Calculated properties

titanium vanadium silicide TiVSi2 (Pmm2, #25) by WC -> calculated energy gap 0.00 eV
indium gallium phosphide In3GaP4 (Pmmm, #47) by GGA-PBE -> calculated energy gap 0.00 eV [experiment: In0.75Ga0.25P (P63mc): band gap = 1.6 eV (nanostructure, 10 K, photoluminescence assigned to band-to-band emission)]
Li2ZrMoO6 (R3), +3% shear strain between [11-20] and [0001] by GGA-PBE -> calculated energy gap 2.64 eV
magnesium tin nitride (P3m1, #156) by HSE -> calculated energy gap 0.61 eV [experiment: MgSnN2 (alloy, Fm-3m): band gap = 2.3 eV]